## SnTi2Se6 (C2/m)
r2SCAN+rVV10 results
bulk modulus: 34 GPa

## Heusler YAu2In
SCAN results
volume: 20.6 Å³/atom
measured: volume = 20.58 Å³/atom (diffraction)

## MgGa2 (Fd-3m)
GGA-PBEsol results
bulk modulus: 55 GPa

## Zn2SnGeN4 (I-4)
PET-MAD-S 1.6 (machine-learned potential) results
elastic constant C44: 126.1 GPa
Poisson's ratio (Hill average): 0.278
longitudinal speed of sound in a polycrystal: 6.557 km/s
transverse speed of sound in a polycrystal: 3.634 km/s
elastic Debye temperature: 521.1 K

## ZnSn3O4 (Pmm2)
r²SCAN results
remark: doubtful: it includes the strain energy of another functional's geometry
formation energy: -1.31 eV/atom

## CuHg2GaSe3S (P1)
HSE06 results
electron effective mass: 0.06 m_e

## Fr2PdH6 (Fm-3m), at 2 gigapascals
optB86b-vdW results
volume: 18.3 Å³/atom

## AuCd-type NbPt, uniaxial strain ∥ [001]: -1.6%
GGA-PBEsol results
remark: without LO-TO splitting
highest zone-center phonon: 224 cm-1

## MgCd3S2Se2 (R3m)
PET-OMat-S (machine-learned potential) results
formation energy: -0.80 eV/atom

## Ag2CuZn (C2/m)
r²SCAN results
mean distance from the Ag site to its 12 nearest neighbours: 2.775 Å

## HfZrS2Te2 (Cm)
rev-vdW-DF2 results
formation energy: -1.35 eV/atom

## InGaTeS5 (P1)
GGA-PBEsol results
volume: 26.2 Å³/atom